First-principles data

Formula	Space group	Case	Functional	Volume per atom [Å3/atom]	experiment
monoclinic Si3GeS4	Cm	-	vdW-DF3-opt2	22.4	-
trigonal B3P2N	P3m1	-	PET-OMat-S (machine-learned potential)	9.8	-
orthorhombic W2B3	Imm2	-	MS2	9.6	-
orthorhombic CuSr2O3	Immm	-	PET-OMat-S (machine-learned potential)	14.9	volume = 14.54 Å³/atom (diffraction)
full-Heusler SnRu2Zr	-	+1% isotropic strain within the (001) plane	DFT-HSE06	16.7	-
monoclinic ZnMgCd4Se5Te	Cm	-	BLYP+D3(BJ)	28.3	-
Sr3Ti2ZrO9	P-3m1	-2.4% biaxial strain in the (0001) plane	rigid-ion Morse (force field)	12.4	-
monoclinic In5P3AsSb	Cm	-	PET-MAD-S 1.6 (machine-learned potential)	27.9	-
tetragonal ScYGe	P4/nmm	-	DFT-HSE06	23.2	-
trigonal Ag2KFrTe2	P-3m1	-	r2SCANh	35.3	-
Nb11Os	Immm	-	HISS	17.4	-
tetragonal Pb2La	I4_1/amd	-	DFT-r2SCAN	33.8	-